Computed values

Crystal	Symmetry	System	Functional	Remark	Result	lab value
MoTe₂	-	atomically thin sheet, +2% in-plane uniaxial strain perpendicular to the shortest lattice vector	DFT (PBE)	-	lattice constant a 3.441 Å; lattice parameter b 6.488 Å; mean nearest-neighbour distance 2.754 Å; height difference Δz between the highest and lowest atoms 4.141 Å; minimum first-shell distance around Mo 2.712 Å; maximum distance from Mo to its first-shell neighbors 2.924 Å	-
LiSbTe₂	R3̄m	-	DFT (PBEsol)	-	D_calc 5.823 g/cm³; mean nearest-neighbour distance 2.994 Å; lattice constant a 4.273 Å; c lattice constant 20.77 Å; average of the 6 shortest interatomic distances from the Li site 2.974 Å	-
low quartz (SiO₂)	-	+3% (0001) biaxial strain, out-of-plane dimension fixed	HSE06 hybrid DFT	-	computed energy gap 7.26 eV	unstrained SiO2 (quartz, P3121): band gap = 9.0 eV (approximate)
Ge₂SiC	Pmm2	3 GPa	DFT (PBEsol)	-	computed energy gap 0.00 eV	-
ZnCd₂MgS₄	Pm	-	r²SCAN+D4	without LO-TO splitting	maximum zone-center phonon frequency (no LO-TO splitting) 344 cm-1	-
IrCu	P4/mmm	-	DFT (PBEsol)	-	formation energy per atom 0.28 eV atom⁻¹	-
CsCl-type SiRu	Pm3̄m	-	CHGNet 0.3.0 (machine-learned potential)	-	mean atomic volume 12.7 Å³/atom	-
NiCu	R3̄m	at the lattice parameters of PdNi	PW91	doubtful	DOS near E_F (about ±0.2 eV) 1.037 states/eV per atom; spin polarisation in the vicinity of the Fermi level -48.22 %	-
VTiSi₄	F222	+2% (100) biaxial strain, out-of-plane dimension fixed	DFT (PBE)	-	DOS near E_F (about ±0.2 eV) 0.377 states/eV per atom; E_strained − E_unstrained 13.49 meV/atom; mean in-plane stress σ_∥ (positive = tensile) 7.347 GPa	-
rutile SnO₂	P4₂/mnm	-	DFT (PBEsol)	-	mean atomic volume 12.2 Å³/atom	volume = 11.97 Å³/atom (diffraction)
InGa2AlSb4	Cm	at 6 GPa	DFT (PBE)	-	computed lowest direct bandgap 0.242 eV	-
β-BeO	-	-	GLLB-SC	-	m_e* 0.59 m_e	-
GeSSe	-	atomically thin sheet, at the lattice parameters of SnSSe	DFT (PBE)	doubtful	ionization potential (IP) 6.27 eV	-
HfSe₂	I4₁/amd	-	DFT (PBE)	-	D_calc 6.898 g/cm³; mean nearest-neighbour distance 2.652 Å; lattice constant a 5.306 Å; c lattice constant 11.51 Å; average of the 3 shortest interatomic distances from the Se site 2.659 Å	HfSe2 (P-3m1): density = 7.46 g/cm³
M'-TaYO₄	P2/c	uniaxial strain ε = -1% along [010]	DFT (PBE)	-	reciprocal of the direction-averaged inverse hole effective mass 1.998 m_e; E_strained − E_unstrained 0.539 meV/atom; uniaxial stress (+ tensile, − compressive) -1.159 GPa	-
AlCo	Pm3̄m	at the lattice parameters of CoSi	DFT (PBEsol)	-	mean nearest-neighbour distance 2.383 Å; average of the 8 shortest interatomic distances from the Al site 2.383 Å	-